monoclinic Cd3Te2S in Cc, No. 9, temperature: 300
functional: derived from AMSET without the carriers' screening of phonons (r2SCAN's bands fitted to HSE06's, with spin-orbit coupling), and from the phonons' Boltzmann equation (r2SCAN)
peak n-type ZT at 600 K with the lattice thermal conductivity scaled from 300 K: 0.136

tetragonal ErAgTe2 in P-421m, No. 113, temperature: 300
functional: HSE06
κL along c at 300 K (HSE06, phonon BTE): 1.22 W/(m K)

orthorhombic Dy4CoCu3 in Pmm2, No. 25
functional: r2SCAN
bulk modulus K: 71 GPa

orthorhombic Nb5Sn in Cmmm, No. 65, (151) surface plane
functional: r2SCAN
γ_surf: 2.11 J m-2

orthorhombic Gd2MoO6 in P212121, No. 19
functional: r2SCAN
computed bandgap: 2.98 eV
experiment: Gd2MoO6 (C2/c): band gap = 3.28 eV (powder, absorption edge from reflection spectrum)

zinc-blende InP in F-43m, No. 216
functional: HSE06
lattice thermal conductivity along the a axis at 300 K from the Boltzmann transport equation with HSE06: 81.54 W/(m K)
phononic thermal conductivity κph parallel to the crystallographic b axis at 300 K from the BTE at the HSE06 level: 81.54 W/(m K)
κL along c at 300 K (HSE06, phonon BTE): 81.54 W/(m K)
MFP below which phonons contribute 50% of κ_lat at 300 K (HSE06, BTE): 798.3 nm
HSE06-BTE average κ_lat at 300 K with no isotope scattering: 82.32 W/(m K)
fractional four-phonon scattering rate Γ4/Γ_tot of heat-carrying phonons at 300 K from the HSE06 Boltzmann transport equation (BTE): 30.9 %
experiment: thermal conductivity = 0.67 W/(cm K), or 67 W/(m K) (zincblende, 300 K, n-type, 7e15 to 2e17 cm-3, macrocrystalline), thermal conductivity = 68 W/(m K) (300 K, handbook value)

Tl3ScSe3 in P21/m
functional: r2SCAN+rVV10
average volume per atom: 28.9 Å³ per atom

hexagonal Nb2FeCo3 in P63/mmc, No. 194
functional: r2SCAN
flat-surface absorptance averaged over the solar spectrum: 35 %
light transmittance τv of a layer of thickness 10 nm under daylight illumination: 14 %
localised surface plasmon Q factor (−ε1/ε2) for 633 nm light: 0.15
reflectance (633 nm): 64 %
average interband ε2 from 800 to 2500 nm: 61.1
spectrally averaged (700–1350 nm) volume-normalised absorption of a small nanosphere in water: 3.2 μm² per μm³

orthorhombic MgVO3 in Cmcm, No. 63
functional: r2SCAN
average volume per atom: 13.9 Å³ per atom
experiment: MgVO3 (Cmmm): volume = 13.88 Å³/atom (diffraction)

tetragonal Li2SrGeO4 in I-42m, No. 121
functional: HSE06
computed minimum direct energy gap: 6.11 eV
computed energy gap including spin-orbit interaction: 6.04 eV

YAG (Y3Al5O12)
functional: r2SCAN
shear modulus G: 113 GPa
elastic modulus: 283 GPa
experiment: shear modulus = 115.7 GPa (ceramic), Young's modulus = 280 GPa (garnet, 300 K)

orthorhombic Ti2NiB2 in Cmmm, No. 65
functional: r2SCAN+rVV10
heat of formation: -0.81 eV/atom